LaRh2GaGe (I4mm), Al incorporated on the Ga sublattice (Al(Ga)), 1 out of 5 | MACE-MPA-0 (machine-learned potential) | ΔE_sub -0.17 eV
In8PAs7 (Cm), Sb substituting for As (site 4 of 7), 1 in 21 | HSE06 | computed maximum gap around the Fermi energy 0.363 eV | computed highest occupied to lowest unoccupied eigenvalue gap 0.363 eV
HfAgZn (P-62m), (10-10) slab, 13.4 Å thick film | MACE-MPA-0 (machine-learned potential) | specific surface energy 1.40 J/m2
Y3TaPt12 (P4/mmm), neutral Y vacancy defect (v(Y)) (site 2 of 2), 32-atom supercell, elemental reference states | PBEsol | E_form 5.60 eV
niobium(IV) selenide (P63/mmc), Si incorporated on the Se sublattice (Si(Se)) (site 2 of 2), 1 out of 32 | r2SCAN+D3(BJ) | density of electronic states g(E) within roughly 0.4 eV on either side of the Fermi level 0.546 states/eV per atom
orthorhombic lanthanum lutetium oxide, S incorporated on the O sublattice (S(O)) (4-fold site), 1 out of 24 | HISS | computed maximum gap around the Fermi energy 6.395 eV | computed highest occupied to lowest unoccupied eigenvalue gap 6.395 eV; vs lab value: LaLuO3 (Pnma): optical gap = 5.6 eV (at an unstated temperature, on a single crystal)
A15 triniobium germanide, Li incorporated on the Ge sublattice (Li(Ge)), 1 out of 8 | r²SCAN | density of electronic states g(E) within roughly 0.4 eV on either side of the Fermi level 1.054 states/eV per atom
Zr8C3N2 (C2/m), (110) slab, 16.7 Å thick film | r²SCAN | vacuum work function 3.15 eV